Simulation summary

crystal & symmetry & system & experimental value & method & remark & result \\
\hline
sodium tantalum niobium oxide (Na2TaNbO6) & R3 & - & - & r2SCANh & - & calculated band gap 5.52 eV \\
TiP (titanium(III) phosphide) & Fm-3m & neutral P-site vacancy, simulation box of 32 atoms & - & DFT-r2SCAN & - & density of states within about 0.4 eV of the Fermi level 0.633 states/eV per atom \\
Ru2Pt intermetallic & R32 & - & - & DFT (LDA) & - & density of states within about 0.4 eV of the Fermi level 1.162 states/eV per atom \\
bcc elemental iron & Im-3m & (110) facet, d_slab = 9.8 Å & - & DFT-PBEsol & - & mean distance to the nearest neighbour 2.406 Å; distance between the film's outermost nuclei 7.860 Å; shortest distance between two atoms 2.405 Å \\
NiCu2 & Immm & (100) surface, 6.2 Å film & - & DFT-PBEsol & - & work function 4.63 eV \\
BN (boron nitride) & P-6m2 & - & optical gap = 6.04 eV (deep-UV cryogenic micro-photoluminescence of the exciton) & r2SCAN+rVV10 & - & calculated band gap 4.89 eV \\
GeSi2C2Sn & P3m1 & - & - & DFT-PBEsol & - & formation energy 0.38 eV/atom \\
gallium aluminum oxide (GaAlO3) & R3 & N replacing O (site 2 of 2), sublattice concentration 1/24 & - & DFT-PBEsol & - & substitution energy 5.04 eV \\
zirconium tin sulfide (ZrSn3S8) & R-3m & Se replacing S (next to 3 Sn), sublattice concentration 1/16 & - & SevenNet-0 (machine-learned potential) & - & substitution energy 0.05 eV \\
graphite (carbon) & P6_3/mmc & substitutional O dopant (site 1 of 2), sublattice concentration 1/36 & - & rVV10 & doubtful & net spin moment of the cell 0.218 μB; largest spin moment on one atom 0.020 μB \\
CuPt-ordered Ga2PAs & R3m & (11-20) facet, d_slab = 3.9 Å & - & HSE06@PBE & - & ionization energy 5.79 eV \\
Hg5SSe2Te2 & R3m & (11-20) surface, 8.8 Å film & - & DFT-r2SCAN & doubtful: it includes the strain energy of another functional's geometry & surface energy 0.11 J/m2 \\
Zn2SSe & R3m & P substituting for Se, 1 in 7 & - & DFT-PBE & - & lattice constant a 3.918 Å; lattice constant c 19.43 Å; mean distance from the doped site to its 4 nearest neighbours 2.317 Å; change in volume per atom -1.157 % \\
cubic dimagnesium germanide & - & neutral B in an interstitial position, in the magnesium-rich limit, using a cell of 24 atoms & - & DFT-r2SCAN & doubtful: it includes the strain energy of another functional's geometry & formation energy 3.41 eV \\
GaAlPSb & P2221 & - & - & DFT-PBEsol & - & bulk modulus 66 GPa \\
silver gold sulfide (AgAuS) & Cmcm & (100) facet, d_slab = 8.9 Å & - & HSE06@PBE & - & ionization energy 6.01 eV \\